Calculated properties

Calculations on CuHg2AlS4 in I-4 with r2SCAN+rVV10 yield a volume of 21.5 Å³/atom.

With hybrid DFT (HSE06), we obtain for Y2GaTe in No. 63 (remark: without scattering by electrons; metallic, and in good metals electrons carry most of the heat; the lattice part leaves out scattering by electrons, so may be too high) a lattice thermal conductivity along a at 300 K by the Boltzmann equation in HSE06 of 10.68 W/(m K), a lattice thermal conductivity along b at 300 K by the Boltzmann equation in HSE06 of 3.74 W/(m K), a lattice thermal conductivity along c at 300 K by the Boltzmann equation in HSE06 of 10.82 W/(m K), a mean lattice thermal conductivity with one isotope of each element at 300 K by the Boltzmann equation in HSE06 of 8.59 W/(m K) and a lattice thermal conductivity in its best direction at 300 K by the Boltzmann equation in HSE06 of 10.82 W/(m K).

Calculations on chalcopyrite AIS with DFT (r2SCAN) yield a volume of 24.6 Å³/atom. Experiment gives it a volume of 24.16 Å³/atom (diffraction).

With DFT (r2SCAN), we obtain for NaTi8O13 in No. 148 a largest atomic moment of 0.14 μB, a magnetisation of 0.05 T and a size of the spin polarisation at Fermi level of 69 %.

With Boltzmann equation in r2SCAN, we obtain for Ba3Ga3NbSi2O14 in P321 a share of the lattice thermal conductivity that is tunnelling between modes at 300 K by the Boltzmann equation in r2SCAN of 13.83 %, a ratio of the best direction's lattice thermal conductivity to the worst's at 300 K by the Boltzmann equation in r2SCAN of 1.50, a lattice thermal conductivity in its worst direction at 300 K by the Boltzmann equation in r2SCAN of 2.37 W/(m K), a mean width of the phonons, as a share of their frequency, in r2SCAN at 300 K of 2.5 % and a mean lattice thermal conductivity at 300 K by the Boltzmann equation in r2SCAN of 2.76 W/(m K).

Calculations on Sc6WO12 in No. 148 with r2SCAN, under hydrostatic pressure yield a bulk modulus under hydrostatic pressure of 181 GPa.

With DFT (r2SCAN), we obtain for CsK2Sc(PO4)2 in No. 164 a net moment of 0.00 μB/atom.

With DFT (r2SCAN), we obtain for the (310) surface plane of MnFe8 in No. 139 a work function of 4.02 eV.

Calculations on RaMn2As2 in No. 139 with hybrid DFT (HSE06) yield a calculated band gap of 1.14 eV.

Calculations on Pd2Ga3 in No. 164 (without spin polarization) with DFT (r2SCAN) yield an energy of formation of -0.54 eV/atom.

With r2SCAN+rVV10, we obtain for Ba2La2Se5 in No. 64 a bulk modulus of 52 GPa.

With r2SCANh, we obtain for CuNiMnO4 in No. 74 a calculated band gap of 0.88 eV.

Calculations on Sc5Ge3 in No. 193 with r2SCAN with the coupling to phonons yield a Sommerfeld coefficient γ in r2SCAN, with any correction for spin-orbit coupling of 13.24 mJ/(mol K²).

Calculations on the (061) surface plane of Fe5Pd in No. 65 with DFT (r2SCAN) yield a surface energy of 2.21 J/m2.

With DFT (r2SCAN), we obtain for the (151) surface plane of Mg3Au2Zn in No. 65 a work function of 3.89 eV.

With optB86b-vdW, we obtain for antimony(III) fluoride (SbF3) in No. 40 a density of 4.64 g/cm³ and an energy above competing phases of -102 meV/atom. Experimentally, it has a density of 4.38 g/cm³ (288 to 298 K).

Calculations on hexagonal lanthanum(III) hydroxide in No. 176 with DFT (r2SCAN) yield a bulk modulus of 63 GPa.

With G0W0 from r2SCAN, we obtain for Ta2O3(TeO3)2 in P21/c a calculated least direct gap by G0W0, before the exciton of 5.21 eV.

With DFT (r2SCAN), we obtain for gadolinium zirconate (Gd2Zr2O7) in No. 227 (remark: without LO-TO splitting) a top optical phonon of 769 cm-1.

With DFT (r2SCAN), we obtain for MgZnSeS in No. 156 a net moment of 0.00 μB/atom.

With DFT (r2SCAN), we obtain for Bi2Al4O9 in Pbam a net moment of 0.00 μB/atom.

With DFT (r2SCAN), we obtain for BaNiN in No. 62 an energy of formation of -0.59 eV/atom.

With DFT (r2SCAN), we obtain for Ca2AlGe3 in No. 62 a calculated band gap of 0.00 eV.

Calculations on AgInGeSe4 in No. 82 with hybrid DFT (HSE06) yield a net moment of 0.00 μB/atom.